{"formula": "CaYTeSe", "sg": "R3m", "xc": "PBEsol", "calculated VBM–CBM gap [eV]": 0.00}
{"formula": "Ba2BiNbO6", "sg": "C2/m", "case": "+1.6% uniaxial strain along [001]", "xc": "QSGW", "calculated VBM–CBM gap [eV]": 3.73, "lab value": "Ba2BiNbO6 (double perovskite, R-3): band gap 2.8 eV (film, 300 K, UV-vis-NIR absorption)"}
{"formula": "Y2LuAlO6", "sg": "R-3", "xc": "r2SCAN0+SOC", "calculated VBM–CBM gap [eV]": 6.99}
{"formula": "Ti4TaV3Mn2", "sg": "Amm2", "case": "+2% uniaxial strain along [100]", "xc": "HSE06", "calculated VBM–CBM gap [eV]": 0.00}